{"compound": "Ba3OTe2", "space_group": "P-3m1", "method": "MS0", "V/N [Å³ per atom]": 35.1}
{"compound": "wurtz-stannite MgCu2SiS4", "system": "biaxial ε_∥ = +0.5%, (001) plane", "method": "PBEsol", "V/N [Å³ per atom]": 18.4, "experiment": "unstrained MgCu2SiS4 (Pmn21): volume = 18.83 Å³/atom (293 K, diffraction)"}
{"compound": "ordered Cd0.5Zn0.5SiAs2", "space_group": "I-4, #82", "method": "PBEsol+D3", "V/N [Å³ per atom]": 22.4}
{"compound": "cesium magnesium phosphide CsMg4P3", "space_group": "P4/mmm, #123", "method": "r2SCAN", "V/N [Å³ per atom]": 25.2}